DFT results

Calculations on a 2D sheet of ordered W₀.₅Mo₀.₅Se₂ [Pmmn] (1 layer thick) with GLLB-SC (remark: doubtful) yield an average electron effective mass of 0.48 m_0. Calculations on a neutral H interstitial in CsCl-type RuSi [Pm-3m] (32-atom cell) with DFT (PBE) yield a largest displacement of a host atom of 0.162 Å. With r2SCAN meta-GGA, we obtain for MoSiC₂ [P3m1] a lattice parameter a of 3.111 Å and a c of 5.544 Å. With r2SCAN meta-GGA, we obtain for the (11-20) face of BaPtSb (barium platinum antimonide) [P-6m2] (4.6 Å thin film) a mean density of states in a window of roughly ±0.2 eV centred on EF of 0.863 states/eV per atom. Calculations on a neutral strontium vacancy (VSr) (next to 3 Se and 3 Te) in Sr₃SeTe₂ [P-6m2] (24-atom cell, chemical potentials of the pure elements) with DFT (PBEsol) yield a formation energy E_f of 5.8 eV. With BLYP+D3, we obtain for ordered Mg₀.₂₅Zn₀.₇₅O [P-43m] a calculated largest gap near EF of 1.535 eV and a calculated gap between the highest occupied and lowest unoccupied levels of 1.535 eV. In the lab, Mg0.25Zn0.75O (alloy, wurtzite, P63mc) shows a band gap of 3.8 eV (film, 300 K, optical absorption). With PBE+D3(BJ), we obtain for the Ga₂AlAs₂Sb (11-20) surface [P3m1] (4.2 Å thin film) a valence band maximum below the vacuum level of 5.2 eV. With DFT (PBE), we obtain for a gallium atom occupying a lead lattice site (GaPb) in nadorite (PbSbO₂Cl) (1 out of 6) a total spin magnetic moment of the cell of 1 Bohr magnetons and a max. atomic spin moment ms of 0.183 Bohr magnetons. With DFT (PBEsol), we obtain for NbWTa2S6Se2 [Pm] a mean density of states in a window of roughly ±0.4 eV centred on EF of 0.519 states/eV per atom. Calculations on a 2D sheet of 4H-SnS₂ (3-layer) with HSE06@PBE yield a calculated E_gap of 2.1 eV. Experimentally, bulk SnS2 (4-layer polytype, P63mc) has a band gap of 2.22 eV (optical absorption). With HSE03, we obtain for an antimony atom occupying a germanium lattice site (SbGe) in a sheet of GeS (12.5% Sb doping) (remark: doubtful) a vacuum work function of 3.3 eV. With RPBE, we obtain for the (0001) surface of corundum-type In2O3 [R-3c] (9.8 Å film) a calculated Eg (direct) of 1.421 eV. As measured, bulk In2O3 (bixbyite, Ia-3) has a band gap of 2.9 eV (direct). Calculations on Zn6S5Se [Cm] with r2SCAN meta-GGA yield a calculated largest gap near EF of 2.388 eV and a calculated gap between the highest occupied and lowest unoccupied levels of 2.388 eV. With DFT (PBEsol), we obtain for a neutral cobalt self-interstitial (Coᵢ) in Co₃NiSi₈ (cobalt nickel silicide) [I4/mmm] (supercell size: 24 atoms) a mean density of states in a window of roughly ±0.4 eV centred on EF of 0.244 states/eV per atom. With r2SCAN+D3(BJ), we obtain for ordered ZrSe₀.₇₅S₁.₂₅ [P1] a hole effective mass (harmonic mean over directions) of 0.439 m_0 and a ΔE_mix vs. P21/c ZrS₂ and P21/c ZrSe₂ of 17.77 meV per atom. Calculations on the (0001) surface of hexagonal diamond Sn [P63/mmc] (15.4 Å film, hydrogen-capped) with DFT (PBE) yield a mean density of states in a window of roughly ±0.2 eV centred on EF of 0.025 states/eV per atom and a surface energy referenced to the bulk and molecular H₂ of 0.357 J/m2. Calculations on a neutral Te vacancy in Cd2SeTe [R3m] (28-atom cell) with DFT (PBEsol) yield a mean outward NN displacement Δr around the defect of -0.400 Å and a largest displacement of a host atom of 0.791 Å. With DFT (PBE), we obtain for Li₅PCl₂ [P2/m] a lattice parameter a of 7.137 Å, a unit-cell parameter b of 4.128 Å and a c of 10.02 Å. With DFT (PBEsol), we obtain for a silicon atom occupying an aluminum lattice site (SiAl) in Co-Al compound CoAl₃ [Pm-3m] (1 out of 24) a mean density of states in a window of roughly ±0.4 eV centred on EF of 0.417 states/eV per atom. Calculations on the (100) face of CuMnAs (copper manganese arsenide) [P4/nmm] (5.3 Å thin film) with DFT (PBEsol) (remark: not the ground state) yield a vacuum work function of 4.5 eV. With PET-OMat-S (machine-learned potential), we obtain for CsCl-type LiAg [Pm-3m] an average volume per atom of 16 Å³/atom. As measured, it has a volume of 15.90 Å³/atom (diffraction). With DFT (PBEsol), we obtain for the ordered W₀.₅Mo₀.₅ (100) surface [C2/m] (8.9 Å thin film) a specific surface energy of 3.3 J/m2. Calculations on AuAlTe2 [Cm] with DFT (PBE) yield a mean density of states in a window of roughly ±0.4 eV centred on EF of 0.223 states/eV per atom. Calculations on a lithium atom occupying a nickel lattice site (LiNi) in Ni-Ag-Sn compound Ni₂AgSn [Fm-3m] (1 out of 16) with optB88-vdW yield a mean density of states in a window of roughly ±0.4 eV centred on EF of 0.565 states/eV per atom. With DFT (PBE), we obtain for TaNbV₂O₁₀ (tantalum niobium vanadium oxide) [Pm] a ΔEf of -2.4 eV atom⁻¹. With DFT (PBEsol), we obtain for the (100) surface of KHS [P21/m] (8.4 Å film) a film thickness measured between the outermost atomic centers of 6.091 Å and a shortest interatomic distance of 1.362 Å. With DFT-LDA, we obtain for a sheet of In2SeS [R3m] (1 layer) a cleavage energy Ecl of 0.2 J/m2. Calculations on the (001) face of HfVO₄ (hafnium vanadium oxide) [P2₁] (14.9 Å thin film) with vdW-DF-cx yield a max. atomic spin moment ms of 1.076 Bohr magnetons. Calculations on the (11-20) face of In₂Ga₂AlSb₅ (indium gallium aluminum antimonide) [R3m] (4.5 Å thin film) with r2SCAN meta-GGA yield an EA of 3.7 eV. With PW91, we obtain for the (001) face of W₄GaS₈ (tungsten gallium sulfide) [F-43m] (4.9 Å thin film) a calculated E_gap of 0.0 eV. Calculations on Sn₂S₂SeTe [P3m1] (at a (0001) biaxial strain of +1%, indices referred to the ordered structure's axes) with DFT-LDA yield a mean density of states in a window of roughly ±0.4 eV centred on EF of 0.247 states/eV per atom. With PW91, we obtain for the (10-10) surface of wurtzite ZnO [P63mc] (5.6 Å film) a specific surface energy of 1.0 J/m2.